crystal	space group	system	method	remark	result	experimental value
ordered In2Se0.5S0.5	Amm2	-	HSE06	-	calculated band gap 0.00 eV	-
GeMgNa2S4	I-42m	-	HSE06	-	calculated band gap 3.79 eV	-
MgPb4SSe4	I4/m	at p = 1.5 GPa	BEEF-vdW	-	hole mass (harmonic mean over directions) 0.234 m_e	-
MgCdHfO4	Imma	on the lattice of MgZnHfO4	HSE06	-	calculated smallest direct gap 4.812 eV	-
In5PSb4	Cmmm	at 3 GPa	r2SCAN	-	longest distance from Sb to its first shell of neighbours 3.597 Å; change in volume -6.785 %	-
Ba2FeO6Sr	I4/m	-	r2SCAN	-	net magnetic moment 0.40 μB per atom	-
Ti5Ni4Al	P4/mmm	-	PBEsol	without LO-TO splitting	highest zone-center phonon frequency 309 cm⁻¹	-
C16H4Br4N4	P-1	+3.6% equibiaxial strain in (100), other strain components zero	HSE06+D3	-	mean distance to the nearest neighbour 1.339 Å; shortest distance from Br to its first shell of neighbours 1.874 Å; longest distance from Br to its first shell of neighbours 1.874 Å	-
C15 Ni2Pu	-	-	HSEsol	-	density of states within about 0.2 eV of the Fermi level 0.628 states/eV per atom; spin polarisation near the Fermi level 78.06 %; largest spin moment on one atom 5.008 μB	-
ordered Ga0.25In0.75P0.5Sb0.5	Pm	-	r2SCAN+rVV10	-	formation energy -0.20 eV per atom	-
ScCo2C	P6222	at 7.5 GPa	PET-MAD-S 1.6 (machine-learned potential)	-	volume 10.8 Å³ per atom	-
Mg3Zn5S6Te2	P3m1	-	PBEsol	-	calculated smallest direct gap 0.432 eV	-
Mn2WZn	P4/mmm	-	WC	-	calculated band gap 0.00 eV	-
Ag2ZnCl4	Aem2	-	PBEsol	-	lattice constant a 7.862 Å; lattice constant b 7.519 Å; lattice constant c 11.65 Å; density 4.079 g/cm³; mean distance to the nearest neighbour 2.348 Å	-
AgK5O2Se	P4/mmm	lattice fixed to that of K5AgO2Po	r2SCAN	-	mean electron effective mass 0.59 electron masses	-
MnFe4Pt2Ni	Pm	-	r2SCAN	-	density of states within about 0.4 eV of the Fermi level 0.623 states/eV per atom; spin polarisation near the Fermi level -52.89 %; largest spin moment on one atom 3.842 μB; energy relative to the Pmmm order 3.368 meV/atom	-
germanium carbide (GeC)	P3m1	at p = 2 GPa	HISS	-	calculated band gap 3.21 eV	-
TiMoIr2Co4	Amm2	-	HSE06	-	formation energy 0.05 eV per atom	-
Np2Rh2Sn	P4/mbm	ε_[001] = +3%, uniaxial	r2SCAN	-	volume 21.4 Å³ per atom	-
MgHgCdSe3	P3m1	-	r2SCAN	-	volume 28.2 Å³ per atom	-
AuNi2InSn4	P-3m1	-0.5% biaxial strain in the (11-20) plane	PET-MAD-S 1.6 (machine-learned potential)	-	energy relative to the unstrained cell 0.447 meV/atom; mean in-plane stress, positive in tension -0.722 GPa	-
bismuth(III) oxide (Bi2O3)	P-42_1c	biaxially strained by +1% in the (001) plane	PBEsol	-	volume 17.0 Å³ per atom	unstrained Bi2O3 (P-421c): volume 16.91 Å³/atom (diffraction)
C15 ScIr2	Fd-3m	-	PBEsol	-	density 14.52 g/cm³; mean distance to the nearest neighbour 2.738 Å; lattice constant a 7.324 Å; mean distance from the Sc site to its 16 nearest neighbours 3.070 Å	a = 7.347 Å (C15)
NbSbTi2	Ama2	biaxially strained by -0.75% in the (001) plane	PET-OMat-S (machine-learned potential)	-	energy relative to the unstrained cell 0.932 meV/atom; mean in-plane stress, positive in tension -1.106 GPa	-
HfO10V2W	P4	at p = 10 GPa	MS-PBEl	-	onset of strong absorption (10 per μm) 3.443 eV; reflectance at 589 nm 21.07 %; refractive index at 589 nm 2.696; extinction coefficient at 589 nm 0.051; refractive index at 193 nm 2.039; extinction coefficient at 193 nm 1.203	-
ordered In1.5Ga0.5NAs	Pmm2	-	HSE06	-	calculated band gap 0.00 eV	-
Au2CrNi	I-4m2	-	MACE-MPA-0 (machine-learned potential)	-	volume 15.5 Å³ per atom	-
CdPb3Se4	P4/mmm	ε_[110] = -1.5%, uniaxial	PBEsol	-	volume 26.7 Å³ per atom	-
β-beryllia	-	biaxially strained by +1% in the (100) plane	HSE06	-	mean electron effective mass 0.57 electron masses	-
Al5IrPt4	P4/mmm	-	PET-OMat-S (machine-learned potential)	-	lowest optical phonon at the zone centre (negative if imaginary) 37.86 cm⁻¹	-
C17H22B10	P-1	at p = 6 GPa	r2SCAN+D3(BJ)	-	longest distance from H to its first shell of neighbours 1.180 Å; change in volume -19.70 %	-
C2MgSiTi4	P-6m2	-	HSE06	-	density of states within about 0.2 eV of the Fermi level 0.323 states/eV per atom; shear modulus (Hill average) 90.46 GPa; Young's modulus (Hill average) 221.6 GPa; elastic constant C11 302.2 GPa; elastic constant C12 74.84 GPa; elastic constant C13 50.89 GPa	-